DFT results

According to DFT (r2SCAN), Ba₃LaLu₂ScO₉ (space group I4mm, no. 107) has a formation energy per atom of -3.5 eV/atom.
At the revTPSS level, SrAg2SiSe4 (space group I-42m) shows a mass per unit volume of 5.44 g/cc.
According to r2SCAN+rVV10, a (001)-oriented TlYTe₄ surface (space group P4/nbm, no. 125) (remark: may be polar) has a surface energy γ of 0.5 J m⁻².
According to DFT (r2SCAN), Ca₃NiH (space group Cmcm, no. 63) has a mass per unit volume of 2.66 g/cc, a cohesive energy Ec of 2.79 eV/atom and a DOS at the Fermi level of 0.414 per eV per atom.
At the hybrid DFT (HSE06) level, Cs2BiVO6 (space group P21/m) shows a computed bandgap energy of 3.2 eV.
At the r2SCAN+D4 level, Bi₂CdSe₂S₂ (space group R-3m, no. 166) shows a V/N of 26 Å3/atom.
At the r2SCAN+rVV10 level, C (space group Immm) shows a V/N of 10 Å3/atom. Measurements on C (Immm) find a volume of 10.30 Å³/atom (diffraction).
At the r2SCAN with independent particles and r2SCAN's gap, at long wavelengths level, LiCaLuMg13Se15S (space group R3m) (gap: own, wavelength: 850, thickness: 500) shows an independent-particle refractive index in the long-wavelength limit of 2.45 and an IPA birefringence Δn(0) in the static limit of 0.028.
At the phonons alone in r2SCAN, at 300 K level, LuNi₂Cu₂Be (space group Cmmm, no. 65) shows an electron λ_mfp (300 K, r2SCAN) of 10.8 nm.
According to r2SCAN+rVV10, BaBe₈As₂P₄ (space group I-4m2, no. 119) has a net magnetization of 0.0 μB per atom.
At the DFT (r2SCAN) level, Ti4ZnC3 (space group P63/mmc) shows a bulk elastic modulus of 171 GPa.
According to G₀W₀@r2SCAN, with spin-orbit coupling where it matters, at 300 K, AgScS₂ (space group R-3m, no. 166) has a valence-band density of states mass from G₀W₀ of 1.05 m_0.
At the r2SCAN+rVV10 level, Te₄S (space group C2, no. 5) shows a κL along a at 300 K (BTE, r2SCAN) of 1.17 W/mK, a lattice thermal conductivity along the b axis at 300 K (BTE, r2SCAN) of 0.85 W/mK, a c-axis lattice thermal conductivity at 300 K from the Boltzmann transport equation with r2SCAN of 1.55 W/mK, a mean free path above which phonons carry half of the heat at 300 K (Boltzmann transport, r²SCAN) of 20.8 nm, an isotopically pure average lattice thermal conductivity at 300 K (r2SCAN, BTE) of 1.20 W/mK and a four-phonon scattering rate of heat-carrying phonons normalized to their total rate at 300 K (Boltzmann equation, r2SCAN functional) of 7.5 %.
At the an index that was given by hand level, Mo₃N₂ (space group R-3m, no. 166) (gap: HSE06, wavelength: 365, period: 100, width: 30, height: 150) (remark: with an index that was given by hand) shows an extinction ratio of the wire-grid polariser at a wavelength of 365 nm of 53.1 dB, a 365 nm transmittance as a wire-grid polarizer of 59 %, a refractive index n of the film at 365 nm of 3.84 and an extinction coefficient κ of the film at a wavelength of 365 nm of 2.60.
According to hybrid DFT (HSE06), Y3AgCuAuTe6 (space group P1) has a computed Eg (direct) of 1.65 eV, a mass per unit volume of 6.23 g/cc and a signed distance to the hull of all other phases (positive above) of 29 meV atom⁻¹.
At the r2SCAN+rVV10 level, KSbSeS (space group Cc, no. 9) shows a V/N of 31 Å3/atom.
At the Boltzmann equation in PET-MAD, on a structure that the potential relaxed and DFT didn't level, Mg3Sb2 (space group P-3m1) (temperature: 300) shows a coherence (tunnelling) conductivity normalised to total κL at 300 K (BTE, MLIP force constants) of 9.76 %, a four-phonon scattering fraction for heat-carrying phonons at 300 K (BTE, MLIP) of 13.2 %, a mean free path above which phonons carry half of the heat at 300 K (Boltzmann transport, machine-learned potential) of 7.7 nm, a lattice thermal conductivity κa at 300 K (Boltzmann transport, ML potential) of 1.28 W/mK, a lattice thermal conductivity along the b axis at 300 K from the Boltzmann transport equation with a machine-learning potential of 1.28 W/mK and a c-axis lattice thermal conductivity at 300 K from the Boltzmann transport equation with a machine-learned potential of 1.52 W/mK. As measured, Mg3Sb2 (P-3m1) has a thermal conductivity of 1.55 W/(m K) (single crystal, in the basal plane, steady state below 300 K) and a thermal conductivity of 1.4 W/(m K) (300 K, lattice part, undoped p-type, approximate).
According to DFT-PBEsol, TaWN₂ (space group P-6m2, no. 187) has a bulk elastic modulus of 384 GPa.
At the DFT (r2SCAN) level, a (111)-oriented CsBaVO₄ surface (space group P2₁2₁2₁, no. 19) shows a surface energy γ of 0.5 J m⁻².
According to DFT (r2SCAN), Zr₅Te₄ (space group I4/m, no. 87) has a V/N of 25 Å3/atom. As measured, it has a volume of 24.74 Å³/atom (293 K, diffraction).
According to r2SCAN+rVV10, Ca₉Zr₅Sn₄N₁₈ (space group C2/m, no. 12) has a V/N of 13 Å3/atom.
According to r2SCAN+rVV10, ZnIn₂HfN₄ (space group Pmn2₁, no. 31) has a bulk elastic modulus of 152 GPa.
According to DFT (r2SCAN), Sc2TaMnC4 (space group P63/mmc) has a formation energy per atom of -0.6 eV/atom.
According to DD-r2SCANH with spin-orbit coupling, 2H-MoTe2 (space group P63/mmc) has a computed bandgap energy of 1.1 eV. In the lab, MoTe2 (P63/mmc) shows a band gap of 0.88 eV (2H, 300 K, infrared measurement at ambient conditions).